HSE06@PBE run on hafnium tin sulfide (HfSn3S8) (space group R-3m) finished: calculated smallest direct gap = 1.643 eV
HSE06 run on sodium copper oxide (NaCu3O2) (space group R-3m), at 5 gigapascals finished: calculated smallest direct gap = 2.822 eV
PBEsol+D3 run on Al3PAsSb (space group P3m1), at 8 gigapascals (remark: doubtful: the gap is so narrow that the bands may be crossed or inverted) finished: calculated smallest direct gap = 0.884 eV
r2SCAN+SOC run on hafnium selenide (HfSe2), nanosheet finished: calculated smallest direct gap = 1.464 eV
GW (G₀W₀@LDA) run on ordered CdS0.5Se0.5 (space group P-4m2) finished: calculated smallest direct gap = 1.438 eV
LDA run on In3GaSe2S2 (space group P3m1), under biaxial strain of +4.5% in the (0001) plane, other dimensions fixed (remark: doubtful: the gap is so narrow that the bands may be crossed or inverted) finished: calculated smallest direct gap = 0.223 eV
AM05 run on scandium zinc aluminum oxide (ScZnAlO4) (space group R3m) finished: calculated smallest direct gap = 3.327 eV
HSE06@PBE run on osmium germanide (OsGe) (space group P213), -0.8% biaxial strain parallel to (111) finished: calculated smallest direct gap = 0.829 eV
LAK run on titanium oxide (TiO2) (space group Fd-3m) finished: calculated smallest direct gap = 3.861 eV; vs expt.: TiO2 (anatase, I41/amd): smallest direct gap 3.5 eV
HSE06@PBE run on NaIO2F2 (space group Cmcm), -1.2% biaxial strain parallel to (010) finished: calculated smallest direct gap = 5.841 eV
PBEsol run on C-type Y2O3, -1% biaxial strain parallel to (001) finished: calculated smallest direct gap = 4.168 eV; vs expt.: unstrained Y2O3 (Ia-3): band gap 5.6 eV (approximate value)
PBEsol run on rutile GeO2 (space group P42/mnm), at 2.5 GPa finished: calculated smallest direct gap = 1.689 eV; vs expt.: GeO2 (rutile, P42/mnm) at ambient pressure: band gap 4.68 eV (10 K, optical absorption)
HSE06@PBE run on lithium niobium silver oxide (LiNb2AgO6) (space group R32) finished: calculated smallest direct gap = 3.376 eV
PBE+D3 run on tin cadmium oxide (SnCdO2) (space group P4/nmm) finished: calculated smallest direct gap = 1.408 eV
PBE0 run on zincblende MgTe finished: calculated smallest direct gap = 4.053 eV; vs expt.: band gap 3.4 eV (zincblende, direct, low temperature)
PBEsol run on sodium niobium selenide (NaNbSe2) (space group P63/mmc) finished: calculated smallest direct gap = 1.148 eV
r2SCAN run on lead titanium zirconium oxide (Pb3TiZr2O9) (space group Cmmm), at 12 gigapascals finished: calculated smallest direct gap = 2.980 eV
HSE06@PBE run on ordered Mg0.5Zn0.5O (space group P3m1), +1.5% biaxial strain parallel to (0001) finished: calculated smallest direct gap = 3.435 eV; vs expt.: Mg0.5Zn0.5O (alloy, P63mc): band gap 4.5 eV (film)
HSE06@PBE run on Pb2ZnSSe2 (space group Cm) finished: calculated smallest direct gap = 2.083 eV
PBE run on PbHgS2 (space group R-3m) finished: calculated smallest direct gap = 0.877 eV
HSE06 run on indium scandium aluminum nitride (In3ScAl2N6) (space group P31m), same cell size and shape as Ga3ScAl2N6 finished: calculated smallest direct gap = 3.101 eV
PBEsol0 run on indium gallium aluminum phosphide (In2GaAl3P6) (space group P3m1), same cell size and shape as In2GaAl3As6 finished: calculated smallest direct gap = 2.007 eV
vdW-DF-cx run on Hf3N2O3 (space group Cmcm), uniaxial strain ε = -2.25% along [100] finished: calculated smallest direct gap = 3.435 eV
HSE06@PBE run on cubic perovskite AgTaO3 finished: calculated smallest direct gap = 4.161 eV